Computed values

MACE-MPA-0 (machine-learned potential) run on ordered Ba0.5Ca0.5SnO3 [P4mm] finished: volume = 14.2 Å³ per atom
PBEsol run on ZrSe [Fm-3m], on the lattice of TbSe finished: DOS within ~0.2 eV of EF = 1.014 states/eV per atom, mean magnitude of the group velocity on the Fermi surface = 5.654 10⁵ m/s
LDA run on Ga6Se5S, ultrathin sheet finished: VBM depth below vacuum = 5.97 eV
r2SCAN run on cubic BaZrO3 [Pm-3m] finished: volume = 15.0 Å³ per atom; vs observed: volume = 14.73 Å³/atom (diffraction)